Computed values

rev-vdW-DF2 run on Cu2ZnGeSe4 [I-4] finished: unit-cell parameter a = 5.637 Å, lattice constant c = 11.178 Å [measured: a = 5.609, c = 11.043 Å (295 K, neutron powder Rietveld refinement)]
DFT (LDA) run on zinc-blende GaP finished: unit-cell parameter a = 5.391 Å [measured: a = 5.45 Å (cubic, 298 K)]
DFT-r2SCAN run on NaSi3BO8 [P-1] finished: unit-cell parameter a = 6.818 Å, unit-cell parameter b = 7.194 Å, lattice constant c = 7.441 Å, interaxial angle alpha = 115.37 °, angle β between lattice vectors a and c = 100.68 °, γ = 107.03 ° [measured: a = 7.839, b = 12.373, c = 6.807 Å (triclinic feldspar, B ordered in T1o, single crystal, 300 K, C-1 setting, single-crystal X-ray diffraction, on the paper's own axes)]
DFT-PBEsol run on CrB-type PrNi finished: unit-cell parameter a = 3.818 Å, unit-cell parameter b = 10.529 Å, lattice constant c = 4.257 Å [measured: a = 3.831, b = 10.543, c = 4.369 Å (diffraction, on the paper's own axes)]
r2SCAN+D3 run on RbCuZrS3 [Cmcm] finished: unit-cell parameter a = 3.744 Å, unit-cell parameter b = 14.507 Å, lattice constant c = 9.780 Å [measured: a = 3.76 Å (single crystal, 293 K, single-crystal X-ray diffraction, on the paper's own axes)]
r2SCANh run on Cs2MgGe3Se8 [P2_12_12_1] finished: unit-cell parameter a = 7.735 Å, unit-cell parameter b = 13.219 Å, lattice constant c = 17.883 Å [measured: a = 7.663, b = 12.724, c = 17.772 Å (293 K, diffraction, on the paper's own axes)]
OFR2 run on orthorhombic perovskite NaMnF3 finished: unit-cell parameter a = 5.723 Å, unit-cell parameter b = 7.904 Å, lattice constant c = 5.458 Å [measured: a = 5.747, b = 8.004, c = 5.548 Å (diffraction, on the paper's own axes)]
vdW-DF3-opt2 run on stannite Cu2CdSnSe4 [I-42m] finished: unit-cell parameter a = 5.866 Å, lattice constant c = 11.508 Å [measured: a = 5.826 Å (tetragonal)]
AM05 run on Sr(OH)2 [Pnma] finished: unit-cell parameter a = 9.914 Å, unit-cell parameter b = 3.914 Å, lattice constant c = 5.965 Å
LAK run on marcasite-type RuP2 [Pnnm] finished: unit-cell parameter a = 5.143 Å, unit-cell parameter b = 5.961 Å, lattice constant c = 2.925 Å [measured: a = 5.117, b = 5.891, c = 2.871 Å (diffraction, on the paper's own axes)]
r2SCAN+D3 run on 3R-ZrCl2 finished: unit-cell parameter a = 3.389 Å, lattice constant c = 19.378 Å [measured: a = 3.38 Å (3-layer polytype)]
r2SCAN+D3 run on rhombohedral Bi2Se3 finished: unit-cell parameter a = 4.142 Å, lattice constant c = 29.353 Å [measured: a = 4.14, c = 28.701 Å (rhombohedral, 300 K, hexagonal setting, powder XRD)]
HSEsol run on Ba9SrTi10O30 [P4] finished: unit-cell parameter a = 8.776 Å, lattice constant c = 8.021 Å
DFT-PBE run on gamma-tungsten oxide (W18O49) finished: unit-cell parameter a = 14.177 Å, unit-cell parameter b = 3.813 Å, lattice constant c = 17.864 Å, angle β between lattice vectors a and c = 110.63 ° [measured: a = 18.318, b = 3.783, c = 14.028 Å (diffraction structure refinement, on the paper's own axes)]
HSE06+D3 run on TiCl4 [P2_1/c] finished: unit-cell parameter a = 9.587 Å, unit-cell parameter b = 6.427 Å, lattice constant c = 9.595 Å, angle β between lattice vectors a and c = 102.05 °
DFT-PBE run on hcp Gd [P63/mmc] finished: unit-cell parameter a = 3.618 Å, lattice constant c = 5.802 Å [measured: a = 3.636, c = 5.782 Å (hcp)]
LAK run on L12 CrPt3 [Pm-3m] finished: unit-cell parameter a = 3.956 Å [measured: a = 3.874 Å (quoted Cr-Cr distance along the cube edge)]
optB88-vdW run on rock-salt NbN finished: unit-cell parameter a = 4.426 Å [measured: a = 4.42 Å (rock salt)]
optB88-vdW run on A15 Mo3Al finished: unit-cell parameter a = 4.967 Å [measured: a = 4.95 Å (A15)]
vdW-DF2 run on PbCl2-type ThS2 finished: unit-cell parameter a = 7.475 Å, unit-cell parameter b = 4.436 Å, lattice constant c = 8.876 Å [measured: a = 7.267, b = 4.273, c = 8.615 Å (diffraction, on the paper's own axes)]
optB88-vdW run on LiI [Fm-3m] finished: unit-cell parameter a = 5.985 Å [measured: a = 6 Å (rock salt, X-ray diffraction)]
r2SCANh run on chalcopyrite CdGeAs2 finished: unit-cell parameter a = 5.966 Å, lattice constant c = 11.260 Å [measured: a = 5.943, c = 11.217 Å (tetragonal)]
HSE06+D3 run on Tl2Te [C2/c] finished: unit-cell parameter a = 15.430 Å, unit-cell parameter b = 8.831 Å, lattice constant c = 30.713 Å, angle β between lattice vectors a and c = 100.66 °
r2SCAN+D3 run on YB4 [P4/mbm] finished: unit-cell parameter a = 7.077 Å, lattice constant c = 4.002 Å [measured: a = 7.086, c = 4.012 Å (tetragonal)]